Computed values

compound  symmetry  system  functional  remark  result  lab value
ScIn2N3  P-3m1, no. 164  Ti dopant on a Sc site, sublattice concentration 1/4  PBEsol  doubtful: the moment doesn't fit the electron count, so bands are partly filled on this k-mesh  theoretical widest gap near the Fermi level 1.008 eV; theoretical gap between filled and empty levels 0.000 eV  -
ordered In0.5Ga0.125Al0.375N  P3m1, no. 156  Sn dopant on an Al site (site 3 of 3), sublattice concentration 1/9  HSE06  -  theoretical widest gap near the Fermi level 0.974 eV; theoretical gap between filled and empty levels 0.000 eV  -
Ti2Ru3Sb2  R3m, no. 160  As dopant on a Sb site (11-fold site), sublattice concentration 1/14  PBEsol  -  theoretical widest gap near the Fermi level 0.311 eV; theoretical gap between filled and empty levels 0.311 eV  -
ZrTi2Sn2S10  P3m1  neutral Zr-on-Ti antisite (site 2 of 2), 45-atom cell  r2SCAN+D3(BJ)  -  theoretical widest gap near the Fermi level 0.723 eV; theoretical gap between filled and empty levels 0.723 eV  -
kesterite Cu2ZnGeS4  I-4  Ag substituting for Ge, 1 in 5  HSE06  -  theoretical widest gap near the Fermi level 1.535 eV; theoretical gap between filled and empty levels 0.000 eV  undoped Cu2ZnGeS4 (I-4): band gap 2.07 eV (300 K, optical transmission)
Pb5CdSe3Te3  P1  neutral Se-on-Te antisite (next to 1 Cd and 5 Pb), 24-atom cell  HSE06  -  theoretical widest gap near the Fermi level 1.057 eV; theoretical gap between filled and empty levels 1.057 eV  -
B2S2O9  -  neutral B vacancy in a sheet, 52-atom cell  HSE06  -  theoretical widest gap near the Fermi level 5.200 eV; theoretical gap between filled and empty levels 0.494 eV; net spin moment of the cell 3 μB; largest spin moment on one atom 0.856 μB  -
Ba2LaTaO6  R-3, no. 148  Mg dopant on a Ta site, sublattice concentration 1/4  r2SCAN+rVV10  -  theoretical widest gap near the Fermi level 3.697 eV; theoretical gap between filled and empty levels 0.000 eV  -
orthorhombic silicon diselenide  -  -  HSE06+D3(BJ)  -  theoretical widest gap near the Fermi level 2.541 eV; theoretical gap between filled and empty levels 2.541 eV  SiSe2 (phase not stated): band gap 2.4 eV
ilmenite-type CuVO3  R-3, no. 148  Ir dopant on a vanadium site, sublattice concentration 1/8  r2SCAN+rVV10  -  theoretical widest gap near the Fermi level 0.455 eV; theoretical gap between filled and empty levels 0.000 eV  -
InSe2  -  neutral vacancy on the Se sublattice (next to 3 In) in a sheet, calculated in a cell of 24 atoms  HSEsol  -  theoretical widest gap near the Fermi level 0.335 eV; theoretical gap between filled and empty levels 0.279 eV; net spin moment of the cell 2 μB; largest spin moment on one atom 0.345 μB  -
ordered Rb0.5Na0.5MgBi  P4mm, no. 99  -  DD-r2SCANH  -  theoretical widest gap near the Fermi level 1.019 eV; theoretical gap between filled and empty levels 1.019 eV  -